Calculated properties

| formula | symmetry | case | method | remark | result | expt. |
|---|---|---|---|---|---|---|
| Ca2 O4 Ru1 | Cmce | under biaxial strain of +2% in the (001) plane | DFT-PBEsol | doubtful | mean atomic volume 12.4 Å³/atom | unstrained Ca2 O4 Ru1 (Pbca): volume = 12.69 Å³/atom (diffraction) |
| InTe | - | sheet | DFT-PBE | - | lowest zone-centre optic mode frequency (negative when imaginary) 32.20 cm^-1 | - |
| ordered Cs0.5Na0.5Cl | R-3m | - | GW (G0W0@PBE) | - | calculated energy gap 7.18 eV | - |
| InGa2Sb3 | I-4m2 | +2.4% biaxial strain in the (100) plane, other dimensions held | DFT-PBEsol | - | lowest zone-centre optic mode frequency (negative when imaginary) 42.23 cm^-1 | - |
| Cr1 Mo1 N2 | P63/mmc | under biaxial strain of +2.4% in the (0001) plane | LDA (VWN) | - | near-Fermi-level density of states (DOS, window half-width ≈ 0.2 eV) 0.655 states/eV per atom | - |
| Ir2NiCu | I4/mmm | - | DFT-PBE | - | lowest zone-centre optic mode frequency (negative when imaginary) 92.39 cm^-1 | - |
| Cu1 Ga1 O8 W2 | P2 | uniaxial [100] strain of -2% | DFT-PBE | - | lattice constant a 4.575 Å; lattice parameter b 5.768 Å; c-axis lattice parameter 5.017 Å; mass density 7.889 g/cc; mean NN distance 1.901 Å; shortest O–X distance (X in the first shell) 1.826 Å | - |
| wurtzite InP | P63mc | - | DFT-PBEsol | - | mean atomic volume 25.4 Å³/atom | InP (F-43m): volume = 25.03 Å³/atom (diffraction) |
| h-ScN | P63/mmc | started as P63/mmc | PET-OMat-S+D3(BJ) (machine-learned potential) | - | formation energy per atom -1.98 eV atom⁻¹ | ScN (Fm-3m): formation enthalpy = -75 kcal/mol (298 K) |
| alumotantite (AlTaO4) | - | under biaxial strain of -0.5% in the (010) plane | DFT-PBEsol | - | lattice constant a 4.452 Å; lattice parameter b 11.35 Å; c-axis lattice parameter 4.743 Å; mass density 7.539 g/cc; mean NN distance 1.886 Å; shortest Ta–X distance (X in the first shell) 1.917 Å | AlTaO4 (Pbcn): a = 4.473, b = 11.308, c = 4.775 Å (diffraction, on the paper's own axes); unstrained AlTaO4 (alumotantite, Pbcn): density = 7.47 g/cm³ |
| CrAlO2Cl2 | Pmm2 | +3% uniaxial strain along [010] | SCAN | - | maximum atom-resolved spin moment 2.732 μB | - |
| ordered Mo0.875W0.125 | Im-3m | under uniaxial strain of -3% in the [001] direction, other dimensions fixed | DFT-PBEsol | doubtful | near-Fermi-level density of states (DOS, window half-width ≈ 0.2 eV) 0.555 states/eV per atom | - |
| C2 N2 Nb3 Ta1 | C2/m | (100) plane strained biaxially by +4.5%, remaining dimensions unchanged | DFT-PBE | - | mean NN distance 2.253 Å; shortest Nb–X distance (X in the first shell) 2.236 Å; maximum distance from Nb to its first-shell neighbors 2.367 Å | - |
| V2TaMoO8 | Cmmm | - | SevenNet-0 (machine-learned potential) | - | lowest zone-centre optic mode frequency (negative when imaginary) -434.3 cm^-1 | - |
| Co1 Li1 O1 Se1 | R3m | under an applied pressure of 1.5 GPa | DFT-PBEsol | - | lattice constant a 3.134 Å; c-axis lattice parameter 16.91 Å; mass density 5.568 g/cc; mean NN distance 2.072 Å; shortest Co–X distance (X in the first shell) 2.125 Å; maximum distance from Co to its first-shell neighbors 2.231 Å | - |
| Bi1 Nb1 Te4 | P21/m | - | r2SCAN+D3(BJ) | - | shortest Te–X distance (X in the first shell) 2.764 Å; maximum distance from Te to its first-shell neighbors 3.799 Å | - |
| In4GaAlP6 | Cm | +1.5% uniaxial strain along [100] | DFT (r2SCAN) | - | mh* (harmonic average over directions) 0.216 m_e | - |
| MoRu3 | P-6m2 | +3% uniaxial strain along [11-20] | DFT-PBE | - | mean atomic volume 14.4 Å³/atom | - |
| graphite (C) | P63/mmc | under biaxial strain of +2% in the (0001) plane | DFT (LDA) | without LO-TO splitting | highest phonon wavenumber at q = 0 (without LO–TO splitting) 1468 cm^-1 | unstrained C (P63/mmc): highest zone-centre phonon = 1338 cm⁻¹ (polycrystal, UV Raman) |
| H2 Na2 O1 S1 | Pm | - | DFT-PBE | - | average first-shell bond length around the Na site 2.341 Å | - |
| MgZn2O3 | P3m1 | - | DFT-PBEsol | - | lattice constant a 3.256 Å; c-axis lattice parameter 15.50 Å; mass density 4.739 g/cc; mean NN distance 1.973 Å; shortest Mg–X distance (X in the first shell) 1.963 Å; maximum distance from Mg to its first-shell neighbors 1.986 Å | - |
| ordered Mo0.75W0.25S2 | Imm2 | - | GFN1-xTB (tight binding) | doubtful: it relaxed to a cell whose proportions differ from the given one's by over 8% | conduction-band effective mass 0.83 m_e | - |
| Ga1 Lu2 P3 | P-6m2 | - | PET-OMat-S (machine-learned potential) | without LO-TO splitting | highest phonon wavenumber at q = 0 (without LO–TO splitting) 298 cm^-1 | - |
| O2 Pb1 Zn1 | P4mm | uniaxial [110] strain of +1.6% | vdW-DF-cx | doubtful: it relaxed to a cell whose proportions differ from the given one's by over 8% | energy relative to the unstrained structure 2.417 meV per atom; uniaxial stress (+ tensile, − compressive) 3.254 GPa | - |